Computed values

Sr3Fe2O4Cl2 (space group I4/mmm)
functional: r2SCAN
electronic density of states near the Fermi level (within about 0.4 eV): 0.232 states/eV per atom
spin polarisation near the Fermi level: -69.06 %
max. atomic spin moment ms: 3.476 Bohr magnetons
experiment: ordered moment = 2.82 μB (for Fe)

CaCu (space group P63/mmc)
functional: HSE06
formation energy per atom: -0.09 eV per atom

RbZnCrF6 (space group P312)
functional: PBEsol
second-order elastic constant C44: 14.34 GPa
max. atomic spin moment ms: 2.803 Bohr magnetons
polycrystalline Poisson's ratio ν (Hill average): 0.324
vL (polycrystal): 4.050 km s⁻¹
shear sound speed (polycrystalline): 2.068 km s⁻¹
Debye temperature from elastic wave velocities: 272.5 K

MgGa2HfO6 (space group R3)
functional: SevenNet-0 (machine-learned potential)
average volume per atom: 10.9 Å^3/atom